Compound  Symmetry  Case  Method  Volume [Å³/atom]  experiment
CdAs₂  Pna2₁  -  GGA-PBEsol  26.9  -
RbSnP  R3m  -  HSE  31.6  -
Y₂In  P6₃/mmc  uniaxial strain ∥ [11̄00]: +1.2%  GGA-PBEsol  27.3  unstrained Y2In (P63/mmc): volume = 28.26 Å³/atom (diffraction)
SrNiSi2  C2/m  -  r²SCAN  18.9  -